First-principles data

According to SCAN, the Fe-Co-Pt-Ni compound Fe2CoPt3Ni2 (space group Pmm2, orthorhombic) (+6.75% [001]/[010] shear strain) has a near-Fermi-level density of states (DOS, window half-width ≈ 0.2 eV) of 0.398 states/eV per atom, a spin polarization P close to the Fermi level of -30.99 % and a highest spin moment of any atom of 3.382 Bohr magnetons.
At the SevenNet-l3i5 (machine-learned potential) level, the Au-Ag-Pd-Sn compound AuAgPdSn (space group P3m1, trigonal) shows a single-crystal elastic constant C11 of 58.22 GPa, a single-crystal elastic constant C12 of 97.72 GPa, a single-crystal elastic constant C13 of 64.41 GPa, a single-crystal elastic constant C33 of 144.1 GPa and a single-crystal elastic constant C44 of 23.59 GPa.
At the r²SCAN+D3(BJ) level, MgSn5O6 (magnesium tin oxide) (space group Cm, monoclinic) (under 5 GPa) shows a length of lattice vector a of 10.23 Å, a lattice parameter b of 5.287 Å, a lattice constant c of 6.898 Å, a density of 6.439 g/cc, a mean nearest-neighbour distance of 2.092 Å and a distance from oxygen to the closest atom in its first coordination shell of 1.980 Å.
At the PBEsol level, GaAlPAs (space group P3m1, trigonal) (+0.5% equibiaxial strain in (0001)) (remark: without LO-TO splitting) shows a highest Γ-point phonon frequency of 424 1/cm.
At the CHGNet 0.3.0 (machine-learned potential) level, the Ru-Ir compound RuIr (space group P-6m2, hexagonal) ((0001) in-plane biaxial strain of -3.6%, no out-of-plane cell relaxation) shows a lowest Γ-point phonon frequency excluding acoustic modes (imaginary reported as negative) of 103.5 1/cm.
At the rSCAN level, inverse perovskite Sc3AlC shows a near-Fermi-level density of states (DOS, window half-width ≈ 0.2 eV) of 0.133 states/eV per atom.
According to PBEsol, Pd2Se3S (space group P21, monoclinic) (remark: doubtful: it includes the strain energy of another functional's geometry) has a formation energy of -0.28 eV per atom.
At the HSE06 level, MgZn3O4 (space group Pm) (remark: doubtful: it includes the strain energy of another functional's geometry) shows an E − E(Cc ordering) of 0.015 meV/atom.
According to r²SCAN, HgBiO2 (space group C2/m) (remark: doubtful) has an orientationally averaged effective hole mass (harmonic average) of 0.701 m0.
At the PBEsol level, PtPd3Ge4 (platinum palladium germanide) (space group Pm, monoclinic) shows a formation energy of -0.52 eV per atom.
At the MACE-MPA-0 (machine-learned potential) level, Al4NP2As (space group R3m, rhombohedral) shows a V/N of 18.7 Å^3/atom.
According to rev-vdW-DF2, 2H-WS2 (space group P63/mmc, hexagonal) has a formation energy of -0.97 eV per atom. In the lab, it shows a formation enthalpy of -259.4 kJ/mol (thermochemical tables).
According to PET-OMat-S (machine-learned potential), PtPd2Ni5Si8 (space group Pm) (-4.5% biaxial strain in the (100) plane) has a strain energy Es of 34.99 meV/atom and an average in-plane stress (tensile positive) of -9.920 GPa.
At the vdW-DF level, FePtSb (iron platinum antimonide) (space group P-62m, hexagonal) (under 4 GPa) shows a calculated bandgap of 0.00 eV.
According to PBEsol+D3(BJ), Ag2AlGaS4 (silver aluminum gallium sulfide) (space group I-4, tetragonal) has a lowest Γ-point phonon frequency excluding acoustic modes (imaginary reported as negative) of 27.25 1/cm.
At the LDA level, GaAlNP (space group P3m1) (-2% biaxial strain in the (0001) plane) shows a strain energy Es of 9.219 meV/atom and an average in-plane stress (tensile positive) of -4.829 GPa.
At the PBEsol level, CoFe2O4 (cobalt iron oxide) (space group F-43m, cubic) (remark: doubtful: it includes the strain energy of another functional's geometry) shows a formation energy of -1.05 eV per atom. In the lab, CoFe2O4 (Fd-3m) shows a formation enthalpy of -1089 kJ/mol (298 K).
At the MACE-MPA-0 (machine-learned potential) level, the Ni-Ru-Zn compound NiRu2Zn (space group P4/mmm, tetragonal) (remark: without LO-TO splitting) shows a highest Γ-point phonon frequency of 207 1/cm.
At the vdW-DF-cx level, YNi2B2C (space group I4/mmm, tetragonal) (-1% equibiaxial strain in (001)) shows a near-Fermi-level density of states (DOS, window half-width ≈ 0.2 eV) of 0.488 states/eV per atom, a strain energy Es of 2.131 meV/atom and an average in-plane stress (tensile positive) of -3.245 GPa.
At the BLYP level, a sheet of BiTeI (+1% biaxial strain in its plane) shows a lowest Γ-point phonon frequency excluding acoustic modes (imaginary reported as negative) of 54.64 1/cm.
At the HSE06 level, Al7As4Sb3 (space group R3m) shows a calculated bandgap of 1.25 eV. In the lab, Al7As4Sb3 (alloy, F-43m) shows a band gap of 1.64 eV (film, photocurrent spectrum).
At the PET-OMat-S (machine-learned potential) level, Ba2ZrPbO6 (barium zirconium lead oxide) (space group Fm-3m, cubic) ((111) in-plane biaxial strain of +1.5%, no out-of-plane cell relaxation) shows a strain energy Es of 6.190 meV/atom and an average in-plane stress (tensile positive) of 4.074 GPa.
At the PBEsol level, V (space group Im-3m, cubic) (remark: doubtful) shows a single-crystal elastic constant C11 of 295.5 GPa, a single-crystal elastic constant C12 of 150.6 GPa, a ν (Hill average) of 0.411 and a longitudinal sound velocity vl (polycrystalline) of 6.171 km s⁻¹. Measurements on it find a C11 of 229 GPa (bcc), a C12 of 119 GPa (single crystal, 300 K), a Poisson's ratio of 0.365 (isotropic mean value) and a longitudinal speed of sound of 6.023 km/s (293 K).
According to PET-OMat-S (machine-learned potential), Ge4C (space group C2/m, monoclinic) has a formation energy of 0.37 eV per atom.
According to HSE06, MgZnO2 (magnesium zinc oxide) (space group P3m1, trigonal) (-1.5% equibiaxial strain in (0001)) has a calculated bandgap of 3.42 eV. As measured, Mg0.5Zn0.5O (alloy) has a band gap of 4.5 eV (film, metastable solid solution).
According to RPBE, TiSiO4 (space group Cc, monoclinic) (in the GeSiO4 lattice) has a calculated bandgap of 4.03 eV.
At the PBE level, W4Se5Te3 (space group P3m1) shows an orientationally averaged effective hole mass (harmonic average) of 1.152 m0.
At the r²SCAN+SOC level, Ti3NbO8 (titanium niobium oxide) (space group P2/m, monoclinic) (-3% equibiaxial strain in (100)) (remark: doubtful) shows a near-Fermi-level density of states (DOS, window half-width ≈ 0.4 eV) of 0.265 states/eV per atom.
At the HSE06@PBE level, a two-dimensional crystal of GeSb2S4 (remark: doubtful: differences from other cells or methods may come from unequal k-meshes, smearings or other settings) shows a calculated Eg^dir of 0.815 eV.
According to MACE-MPA-0 (machine-learned potential), the W-Mo compound WMo (space group Cmmm, orthorhombic) (-2.4% equibiaxial strain in (001)) (remark: without LO-TO splitting) has a highest Γ-point phonon frequency of 243 1/cm.
According to MS2, SrCaZrFeO6 (space group F-43m, cubic) has a near-Fermi-level density of states (DOS, window half-width ≈ 0.2 eV) of 0.361 states/eV per atom, a spin polarization P close to the Fermi level of -100 % and a highest spin moment of any atom of 1.664 Bohr magnetons.
At the PBEsol level, the Co-Ni-Pd-Zn compound Co3Ni3PdZn (space group P4mm, tetragonal) (-0.5% equibiaxial strain in (110)) shows a length of lattice vector a of 2.539 Å, a lattice constant c of 13.94 Å, a density of 9.699 g/cc, a mean nearest-neighbour distance of 2.455 Å, a distance from cobalt to the closest atom in its first coordination shell of 2.411 Å and a distance from Co to its farthest first-shell neighbor of 2.611 Å.